Calculated properties

Q: What does hybrid DFT (HSE06) give for VNF (Cmmm) (in the NbNF lattice)?
A: The computed band gap is 0.00 eV.

Q: What does PW91 give for Bi2O2Se (I4/mmm) (+3% uniaxial strain along [001])?
A: The computed band gap is 0.59 eV.

Task: estimate the HSE06@PBE result for SnGeSi4N8 (Pm) (+1% (001) biaxial strain).
Answer: computed band gap 3.94 eV

Q: What does DFT-PBEsol give for Rb3TiF7 (P4/mbm) (in the Cs3TiF7 lattice)?
A: The computed band gap is 3.26 eV.

Q: What does LAK give for ordered Ga0.25In0.75N (P3m1)?
A: The computed band gap is 0.48 eV.

Q: What does DFT (r2SCAN) give for cubic perovskite CsCdBr3 (Pm-3m)?
A: The computed band gap is 1.40 eV.
Measurements on CsCdBr3 (P63/mmc) find an optical gap of 4.1 eV (experimental value quoted from earlier work).

Task: estimate the DFT-PBE result for TiHfSi (P6_3/mmc) (+2.4% biaxial strain in (0001), no Poisson relaxation).
Answer: computed band gap 0.00 eV

Q: What does HSE06@PBE give for Sn2GeSiO8 (P3)?
A: The computed band gap is 4.50 eV.

Task: estimate the DFT (r2SCAN) result for Ru2AlO4 (Fd-3m).
Answer: computed band gap 0.00 eV

Q: What does WC give for wurtzite gallium nitride (P6_3mc)?
A: The computed band gap is 1.87 eV.
Experiment gives GaN (P63mc) a band gap of 3.4 eV (wurtzite, at Γ).

Task: estimate the GW (G0W0 from PBE) result for HfPtS4 (P2/m).
Answer: computed band gap 1.35 eV

Q: What does DFT-PBE give for CaHfTa2O8 (P2) (-0.8% uniaxial strain along [001])?
A: The computed band gap is 4.08 eV.

Task: estimate the HSEsol result for AlTaAs2I2 (Pm) (at 1 GPa).
Answer: computed band gap 0.55 eV

Q: What does DFT (r2SCAN) give for InGa2As2Sb (I-4m2) (remark: doubtful: so small a gap may close between the k-points)?
A: The computed band gap is 0.06 eV.

Task: estimate the DFT-PBEsol result for silver antimony sulfide (Pmmm) (+1.6% (001) biaxial strain).
Answer: computed band gap 0.00 eV
Experiment gives unstrained AgSbS2 (phase not stated) a band gap of 1.72 eV.

Q: What does GW (G0W0 from PBE) give for ordered Mg0.25Zn0.75O (P3m1) (uniaxial strain ε = -3% along [0001])?
A: The computed band gap is 2.62 eV.
Experimentally, Mg0.25Zn0.75O (alloy, P63mc) has a band gap of 3.83 eV (film, optical absorption).

Task: estimate the hybrid DFT (HSE06) result for spinel AlV2O4 (Fd-3m) (Imma symmetry before relaxation) (remark: not the ground state).
Answer: computed band gap 0.00 eV

Task: estimate the DFT (r2SCAN) result for a 2D form of ordered WS0.5Se1.5 (uniaxial strain of -0.8% in the sheet plane, transverse to the shortest primitive vector).
Answer: computed band gap 1.74 eV

Task: estimate the HSE06@PBE result for PbAl2HfO6 (P4/mmm) (6 GPa).
Answer: computed band gap 3.48 eV

Task: estimate the PBE0 result for potassium fluoride (Fm-3m).
Answer: computed band gap 9.02 eV
In experiments on it, the band gap is 10.7 eV (rocksalt).

Task: estimate the PW91 result for MgCdCo4O6 (P3m1) (+2.25% (0001) biaxial strain).
Answer: computed band gap 0.00 eV

Task: estimate the DFT-PBEsol result for CoMoGe2 (P21) (+2% uniaxial strain along [010]).
Answer: computed band gap 0.00 eV

Q: What does hybrid DFT (HSE06) give for a 2D form of ordered PbS0.5Se0.5?
A: The computed band gap is 1.81 eV.

Q: What does HSE03 give for YGaSc2In2N6 (C2) (2 GPa)?
A: The computed band gap is 2.56 eV.